| crystal | symmetry | system | expt. | functional | remark | volume [Å³ per atom] |
|---|---|---|---|---|---|---|
| monoclinic In3AlScYTe6 | C2, No. 5 | ordering with C2 symmetry, 53% of pairs unlike | - | PET-OMat-S (machine-learned potential) | - | 31.3 |
| tetragonal ZnPt4Fe | P4/mmm, No. 123 | biaxially strained by -1.5% in the (001) plane | - | DFT (LDA) | - | 13.6 |
| monoclinic Ge7Se6Te | C2/m, No. 12 | external pressure of 6 GPa | - | WC | - | 21.2 |
| R-phase TiNi | P-3, No. 147 | uniaxial strain ε = -0.5% along [0001] | unstrained TiNi (P-3): volume 13.66 Å³/atom (diffraction) | MACE-MPA-0 (machine-learned potential) | - | 13.6 |
| tetragonal Ga2Cr3 | P4/mbm, No. 127 | - | - | MACE-MPA-0 (machine-learned potential) | not the ground state | 14.0 |
| tetragonal Ga5Y4La | P4/mmm, No. 123 | - | - | DFT-r2SCAN | - | 23.4 |
| rhombohedral Ta2SrBa2O8 | R-3m, No. 166 | - | - | DFT-r2SCAN | - | 17.1 |
| orthorhombic ordered Cd0.75Hg0.25S | Amm2, No. 38 | biaxially strained by +0.75% in the (010) plane | - | DFT (LDA) | - | 25.0 |
| monoclinic Zn2Hg4CdMgTe8 | Cm, No. 8 | - | - | DFT-PBEsol | - | 32.7 |
| monoclinic MoCa2O5 | C2, No. 5 | biaxially strained by -2.25% in the (001) plane | - | SevenNet-0 (machine-learned potential) | - | 15.1 |
| tetragonal PtPdLa2Ge2N2 | P-4m2, No. 115 | - | - | PET-OMat-S (machine-learned potential) | - | 17.8 |
| C10H10Cl2HgN6O2 | P-1 | - | volume 11.54 Å³/atom (298 K, diffraction) | r2SCAN+D3(BJ) | - | 10.9 |
| trigonal Hf5S2Se6Te2 | P3m1, No. 156 | biaxially strained by +2.4% in the (0001) plane | - | rev-vdW-DF2 | - | 26.1 |
| tetragonal Rh5VNb4 | P4/mmm, No. 123 | biaxially strained by -1.5% in the (001) plane | - | PET-OMat-S (machine-learned potential) | - | 15.3 |
| monoclinic PtTiZr2Se8 | P2/m, No. 10 | external pressure of 1 GPa | - | r2SCAN+D3(BJ) | - | 22.9 |
| tetragonal Al4CuIr3 | I4/mmm, No. 139 | ordering with I4/mmm symmetry, 50% of pairs unlike | - | DFT-r2SCAN | - | 13.4 |